r2SCAN predicts that gadolinium fluoride sulfate (Gd(SO₄)F) (P2₁/c, monoclinic) has a bulk modulus of 98 GPa.
HSE06 predicts that SrWN3 (P21/c) has a calculated least direct gap of 2.01 eV and a calculated band gap with spin-orbit coupling of 1.71 eV.
r2SCANh gives NaLa₂₀Ag₃S₃₂ (I4̄, tetragonal) a volume of 23.8 Å³/atom.
r2SCAN gives ZrPt₈ (I4/mmm, tetragonal) an elongation of the equilibrium shape of 1.09, a flatness of the equilibrium shape of 1, a share of the equilibrium shape on its main form of face of 53.8 %, a mean surface energy of the equilibrium shape of 1.89 J/m², a formation energy of a 5 nm particle of -0.307 eV per atom and a sphericity of the equilibrium shape of 0.94.
G0W0 with spin-orbit coupling gives PbZr15O32 (P1) a calculated band gap of 4.12 eV.
r2SCANh predicts that NaLi₃Nb₈O₂₂ (P1, triclinic) has a net magnetic moment of 0.00 μB/atom.
r2SCAN predicts that Cr₂GaN MAX phase has a largest atomic moment of 2.20 μB, a magnetisation of 0.00 T, a size of the spin polarisation at Fermi level of 0.00 % and a lead of parallel spins over the best other order of -158 meV per magnetic atom. Experiment gives Cr2GaN (P63/mmc) an ordered moment of 1.56 μB (for Cr, 6 K, neutron powder diffraction).
r2SCAN gives Sr₃TiO₅ (I4/mcm, tetragonal) a calculated band gap of 3.48 eV.
r2SCAN predicts that Sc₁₆Cu₃₂Ga₁₅P (Im3̄m, cubic) has a formation energy of -0.39 eV/atom.
r2SCAN+rVV10 gives Cu₂BeSnTe₄ (I4̄2m, tetragonal) a density of 5.97 g/cm³, an energy above competing phases of 24 meV/atom and a cohesive energy of 3.42 eV/atom.
r2SCAN predicts that Na₂SiN₂ (Ibam, orthorhombic) has a formation energy of -0.78 eV/atom.
r2SCAN predicts that SrNb₈O₁₄ (Pbam, orthorhombic) has a formation energy of -2.77 eV/atom.